Computed values

HSE06@PBE run on WSeTe, ultrathin sheet finished: calculated min. direct gap = 1.765 eV
hybrid DFT (HSE06) run on tetragonal Zn2SiS4 in I-42d finished: calculated min. direct gap = 3.579 eV
SCAN run on Sr2Ta2O7 in Cmcm finished: calculated min. direct gap = 3.383 eV; vs lab value: band gap 4.6 eV (powder)
GW (G0W0 from r2SCAN) run on C12H6N2O2S2 in P21/c, at 2 GPa finished: calculated min. direct gap = 2.267 eV
HSE06+D3 run on tetragonal carbon tetrachloride in I-42m finished: calculated min. direct gap = 6.253 eV, median of the optical transition energies = 12.58 eV
HSE06@PBE run on orthorhombic Ca2BiTaO6 in Amm2 finished: calculated min. direct gap = 4.607 eV
LC-ωPBE run on monoclinic selenium in C2/c, (001) in-plane biaxial strain of +1%, no out-of-plane cell relaxation finished: calculated min. direct gap = 6.812 eV; vs lab value: unstrained Se (P3221): smallest direct gap 1.95 eV (at an unstated temperature)
hybrid DFT (HSE06) run on orthorhombic CdHg2S2Se in Cmc21, pressurized to 1.5 GPa finished: calculated min. direct gap = 0.865 eV
hybrid DFT (HSE06) run on tetragonal Ba3Sc2Cu2O5S2 in I4/mmm, biaxial ε_∥ = +0.5%, (110) plane finished: calculated min. direct gap = 2.991 eV; vs lab value: unstrained Ba3Sc2Cu2O5S2 (I4/mmm): band gap 3.24 eV (powder, diffuse reflectance)
r2SCAN+D3(BJ) run on monoclinic C16H8F2N2O2 in P21/c finished: calculated min. direct gap = 1.206 eV; vs lab value: C16H8F2N2O2 (P21/c): optical gap 1.66 eV (film, 20 nm, UV-vis absorption)
BEEF-vdW run on rhombohedral Sr3Bi2Se6 in R-3m finished: calculated min. direct gap = 0.776 eV
DD-RSH-CAM run on O2BrF in Cc finished: calculated min. direct gap = 7.096 eV